DFT results

Within hybrid DFT (HSE06), LaBi2O4Br (P4/mmm) is found to have a calculated direct band gap of 2.934 eV.

Within PET-MAD-S 1.6 (machine-learned potential), SnSSe (I41md) is found to have a volume of 25.3 A^3/atom.

tetragonal AlMoNbW (P4mm, #99) was studied in optB88-vdW, where its mean density of states in a window of roughly ±0.2 eV centred on EF equals 0.898 states/eV per atom.

Within r2SCAN+SOC, monoclinic Zn2CuAu2Hf (C2/m, #12) is found to have a volume of 16.1 A^3/atom.

monoclinic Al2In4NP5 (Pm, #6) was studied in DFT (r2SCAN), where its lowest ω_opt(Γ) (< 0 if imaginary) equals 54.17 cm⁻¹.

Within DFT (r2SCAN), trigonal Cu2ScYGe2 (P3m1, #156) (on the lattice of YScAu2Ge2) is found to have a nearest-neighbor distance averaged over all atoms of 2.697 Å and a d_avg (Cu site to first-shell neighbours) of 2.667 Å.

Within HLE16, orthorhombic AgYSrSe3 (Cmcm, #63) is found to have a calculated direct band gap of 2.306 eV.

Within DFT-PBEsol, orthorhombic AlInCdO4 (Imma, #74) is found to have a calculated direct band gap of 1.485 eV.

rhombohedral ordered CuS0.5Te0.5 (R3m, #160) was studied in DFT-PBEsol, where its mean density of states in a window of roughly ±0.2 eV centred on EF equals 0.774 states/eV per atom, its Fermi velocity averaged over the Fermi surface equals 4.738 10⁵ m/s, its single-crystal elastic constant C11 equals 72.74 GPa, its single-crystal elastic constant C12 equals 75.19 GPa, its single-crystal elastic constant C13 equals 68.49 GPa and its single-crystal elastic constant C33 equals 85.52 GPa.

Experimentally, unstrained InSc3N (Pm-3m) has a volume of 17.60 Å³/atom (diffraction). Within DFT-PBEsol, antiperovskite InSc3N (Pm-3m, #221) (-2.4% uniaxial strain along [110]) is found to have a volume of 17.0 A^3/atom.

tetragonal AgPdEr2 (P4/mmm, #123) was studied in DFT-PBEsol, where its mass density equals 10.53 g/cm3, its nearest-neighbor distance averaged over all atoms equals 3.016 Å, its cell length a equals 3.507 Å, its c-axis length equals 7.037 Å and its average Er-site bond length (14 nearest neighbors) equals 3.242 Å.

tetragonal InNbMg2 (P4/mmm, #123) was studied in DFT-PBEsol, where its lowest ω_opt(Γ) (< 0 if imaginary) equals 142.4 cm⁻¹, its basal-plane resistivity due to electron-phonon scattering at 300 K equals 12.05 micro-ohm cm, its phonon-induced electrical resistivity in the c direction at 300 K equals 12.96 micro-ohm cm, its electron-phonon interaction constant lambda equals 0.127 and its mean free path le of conduction electrons at 300 K equals 17.80 nm.

Within PBE0, monoclinic Mg5CaSe6 (C2/m, #12) (+1% biaxial strain in the (100) plane, other dimensions held) is found to have a calculated direct band gap of 3.871 eV.

Within rVV10, tetragonal Mg2CaNAs (P4/mmm, #123) (on the lattice of CaMg2NSb) is found to have a calculated E_gap of 0.00 eV.

tetragonal Al2InZr (I-4m2, #119) was studied in HISS, where its mean density of states in a window of roughly ±0.2 eV centred on EF equals 0.262 states/eV per atom and its Fermi velocity averaged over the Fermi surface equals 8.056 10⁵ m/s.

Ba2Sn3O8 (C2/m) (+1.5% biaxial strain in the (001) plane) was studied in hybrid DFT (HSE06), where its volume equals 16.4 A^3/atom.